Simulation summary

intermetallic PtPdCoNi₃ in R3m
functional: r2SCAN+rVV10
calculated band-gap energy: 0.00 eV

Mg2 N3 P1 in Cmc2₁
functional: PET-MAD-S 1.6 (machine-learned potential)
volume per atom: 10.8 Å3/atom
observed: volume 10.87 Å³/atom (diffraction)

Ge5HfN8 in R-3m
functional: r2SCAN meta-GGA
volume per atom: 10.6 Å3/atom

intermetallic TaMn in Pm3̄m
functional: LAK
near-Fermi-level density of states (DOS, window half-width ≈ 0.2 eV): 0.190 states/eV per atom
⟨vF⟩: 6.694 10⁵ m/s

Sc3Pt2Al in Immm
functional: DFT (PBEsol)
near-Fermi-level density of states (DOS, window half-width ≈ 0.2 eV): 0.656 states/eV per atom
GH: 37.56 GPa
E_Hill: 101.8 GPa
VRH Poisson's ratio: 0.355
longitudinal acoustic velocity (polycrystalline average): 4.492 km/s
shear sound speed (polycrystalline): 2.132 km/s

Ag₃PS₄ (silver orthothiophosphate) in P4̄3m
functional: PET-OMAD-S (machine-learned potential)
remark: without LO-TO splitting
highest phonon wavenumber at q = 0 (without LO–TO splitting): 471 1/cm

Zr4Sc2C3 in C2/m
functional: HISS
longitudinal acoustic velocity (polycrystalline average): 6.309 km/s
shear sound speed (polycrystalline): 3.596 km/s
elastic-constant Debye temperature TD: 461.2 K

CaSe₂ (calcium selenide) in C2/c
functional: HSE06 hybrid DFT
⟨dNN⟩ (Ca site, 8-fold coordination): 3.069 Å

intermetallic CdYAl₄ in Immm
functional: SevenNet-l3i5 (machine-learned potential)
remark: without LO-TO splitting
highest phonon wavenumber at q = 0 (without LO–TO splitting): 313 1/cm

InAl3AsSb3 in Cm, at 2 GPa
functional: GW (G0W0 from HSE06)
calculated lowest direct band-gap energy E_dir: 1.392 eV

AgCuIn₂Te₄ (silver copper indium telluride) in I4̄2m
functional: DFT-LDA
remark: without LO-TO splitting
highest phonon wavenumber at q = 0 (without LO–TO splitting): 197 1/cm

V3Co in Pm-3n
functional: HSE06 hybrid DFT
calculated band-gap energy: 0.00 eV

Ga2Al4PNAs4 in Cm, +1.5% shear strain between [001] and [010]
functional: DSH
calculated band-gap energy: 1.15 eV

ordered InP₀.₂₅As₀.₇₅ in P4̄m2
functional: revM06
calculated lowest direct band-gap energy E_dir: 1.828 eV

NaSbS₂ (sodium metathioantimonite) in C2/c
functional: r2SCAN meta-GGA
volume per atom: 24.1 Å3/atom
observed: NaSbS2 (P-1): volume 23.95 Å³/atom (diffraction)

intermetallic V₅Al in Cmmm, pressure: 5 GPa
functional: HSE06 hybrid DFT
remark: without LO-TO splitting
highest phonon wavenumber at q = 0 (without LO–TO splitting): 406 1/cm

Al2 B1 P3 in Imm2
functional: rMS-RPBEl
formation energy from the elements: -0.43 eV per atom

C1 Hf2 N4 in P3̄m1
functional: DFT-LDA
calculated band-gap energy: 2.47 eV

TiNbC (titanium niobium carbide) in Cm
functional: mBEEF
remark: doubtful: the cell and its end members may not have kept one structure
energy relative to the composition-weighted average of Nb₂C and Ti₂C in their P3̄m1 forms: -4.436 meV/atom

In₂Se (diindium selenide) in R3̄m
functional: HSE06 hybrid DFT
volume per atom: 27.8 Å3/atom

LaY3Sb2Se2 in Pm, -1.5% biaxial strain in the (100) plane
functional: r2SCAN meta-GGA
lattice parameter a: 7.507 Å
unit-cell parameter b: 4.245 Å
lattice constant c: 7.354 Å
ρ_calc: 6.048 g/cc
mean nearest-neighbour distance: 2.973 Å
shortest center-to-vertex distance in the Sb coordination polyhedron: 3.017 Å

NaCaCdP (sodium calcium cadmium phosphide) in F4̄3m
functional: DFT (PBEsol)
lowest zone-centre optic mode frequency (negative when imaginary): 82.57 1/cm

Mn3AuN in Pm-3m
functional: WC
remark: not the ground state
total magnetic moment per atom: 2.00 Bohr magnetons per atom

BaGa2Po4 in I422
functional: r2SCAN meta-GGA
volume per atom: 38.3 Å3/atom

tetragonal barium molybdate(VI), (001)-plane biaxial strain: -0.75%
functional: r2SCAN meta-GGA
lowest zone-centre optic mode frequency (negative when imaginary): 75.63 1/cm
average ε∞: 3.389
long-wavelength index of refraction (isotropic average): 1.841
birefringence n∥ − n⊥ relative to the optic axis: -0.006

Ba1 O1 Sb2 Sr3 in I4mm
functional: DFT-LDA
volume per atom: 29.8 Å3/atom

intermetallic SrMg₂Sn₂ in I4/mmm
functional: r2SCAN+SOC
near-Fermi-level density of states (DOS, window half-width ≈ 0.2 eV): 0.293 states/eV per atom

C3 Si3 Sn2 in Pm, cell parameters taken from Ge₂Si₃C₃
functional: DFT-LDA
near-Fermi-level density of states (DOS, window half-width ≈ 0.2 eV): 0.185 states/eV per atom

Ga2Al2AsBi3 in P3m1, on the lattice of Ga2Al2AsSb3
functional: BLYP
near-Fermi-level density of states (DOS, window half-width ≈ 0.2 eV): 0.088 states/eV per atom

Cs₅AuCl₄ (cesium gold chloride) in I4/mmm
functional: DFT (PBEsol)
remark: without LO-TO splitting
highest phonon wavenumber at q = 0 (without LO–TO splitting): 135 1/cm

CsNaSe in P-6m2
functional: HSE06 hybrid DFT
electron effective mass: 0.28 m0

intermetallic Mg₃Rh₂Cu in Cmmm
functional: DFT-LDA
near-Fermi-level density of states (DOS, window half-width ≈ 0.2 eV): 0.228 states/eV per atom